DFT results

Experiment gives PtAl (P213) a = 4.855 Å (B20). Calculations on B20 PtAl with r2SCAN+rVV10 yield a lattice constant a of 4.866 angstrom.
In experiments on NaGe3P3 (Pmc21), a = 3.628, b = 8.407, c = 10.332 Å (93 K, diffraction, on the paper's own axes). With BEEF-vdW, we obtain for NaGe3P3 (Pmc21) a lattice constant a of 3.675 angstrom, a b-axis length of 8.469 angstrom and a c-axis lattice parameter of 10.564 angstrom.